First-principles data

* CdHgZn3S3Te2 [No. 8]: HSE06 theoretical Eg^dir 1.248 eV
* tetragonal BaTiO3 [P4mm]: r2SCAN cell volume per atom 13.0 Å^3/atom [observed: volume = 12.86 Å³/atom (diffraction)]
* Ti-Pd-Co-Ga compound TiPdCoGa [No. 216]: MACE-MPA-0 (machine-learned potential) (remark: doubtful: the cell is unstable against strain in DFT) polycrystalline longitudinal elastic wave velocity vl 4.952 km/s, polycrystalline shear wave velocity 1.712 km/s, Debye temperature derived from elastic moduli 241.9 K
* CsSrH2F [No. 123]: HSE06 (remark: doubtful) harmonic mean of the directional hole effective masses 0.741 m_e